Simulation summary

According to HSE06, Ag1 Al1 S4 Si1 (I4̄) (ε_biax = +0.5% in the (001) plane) has a calculated energy gap of 4.0 eV.

At the HISS+SOC level, Sb1 Sc1 Se1 (P4/nmm) (ε_[001] = +3%, uniaxial) shows a calculated energy gap of 0.0 eV.

At the LDA+U level, K1 Na2 O4 V1 (I4̄2m) (pressure: 2.5 GPa) shows a calculated energy gap of 4.0 eV.

According to WC, ordered Cd₀.₅Hg₀.₅S₀.₂₅Se₀.₇₅ (P3m1) has a calculated energy gap of 0.0 eV.

At the DD-r²SCANH level, ordered Hg₀.₅Zn₀.₅S (Pna2₁) shows a calculated energy gap of 2.0 eV.

According to LDA, HfZr2S2Se2Te2 (Cm) (+1.2% biaxial strain in the (001) plane) has a calculated energy gap of 0.0 eV.

At the HSE06 level, Ba2 Br6 Rb1 Tl1 (R3) (with the lattice vectors of KTlBa₂Br₆) shows a calculated energy gap of 5.2 eV.

According to r²SCAN+rVV10, Mo1 Te2 (P6̄m2) (biaxially strained by +3% in the (0001) plane, cell otherwise fixed) has a calculated energy gap of 0.8 eV. Experimentally, Mo1 Te2 (P63/mmc) has a band gap of 0.85 eV (ionic gate spectroscopy).

At the GGA-PBEsol level, Cd1 Ga1 Li1 Te3 (Cm) shows a calculated energy gap of 0.8 eV.

According to TASK, AlB3Sb3As (Pm) has a calculated energy gap of 0.0 eV.

According to GGA-PBEsol, InGa2N3 (Imm2) (at 2.5 GPa) has a calculated energy gap of 0.8 eV.

According to DD-RSH-CAM, Li3 Se4 Ta1 (P4̄3m) has a calculated energy gap of 4.7 eV.

According to HISS+SOC, Hf3CN2 (Immm) has a calculated energy gap of 0.0 eV.

According to HSE06, BaPt2Ni (R-3m) has a calculated energy gap of 0.0 eV.

At the r²SCAN level, Au1 Cu2 In1 (P4/mmm) shows a calculated energy gap of 0.0 eV.

At the LDA (VWN)+SOC level, ordered Mg₀.₅Zn₀.₅La (Fm3̄m) shows a calculated energy gap of 0.0 eV.

At the HSE12s level, Mg1 O3 Zn2 (I4̄m2) shows a calculated energy gap of 3.6 eV. Experimentally, Mg1 O3 Zn2 (alloy, P63mc) has a band gap of 3.99 eV (film, optical transmission).

According to r²SCAN+SOC, In1 Na1 S1 Te1 (Cc) has a calculated energy gap of 1.9 eV.

At the r²SCAN0 level, Al4N3P (Pm) shows a calculated energy gap of 2.5 eV.

At the PBEsol+D3(BJ) level, Al2 Ga1 N1 P2 (Imm2) (pressure: 4.5 GPa) shows a calculated energy gap of 0.4 eV.

According to HSE06, O4 Si3 (P2₁/c) has a calculated energy gap of 1.1 eV.

According to HSE06, Lu3 O4 Sc1 Se3 (Amm2) (remark: doubtful: the k-mesh, or the interpolation on it, may be too coarse) has a calculated energy gap of 0.9 eV.

At the evGW0@r²SCAN level, As1 K1 S1 Se1 (Cc) shows a calculated energy gap of 3.0 eV.

According to PBE0+SOC, β′-MoO3 (P21/c) (+4.5% shear strain between [010] and [001]) has a calculated energy gap of 3.6 eV. When unstrained MoO3 (orthorhombic layered, Pnma) is measured, the band gap is 3.0 eV.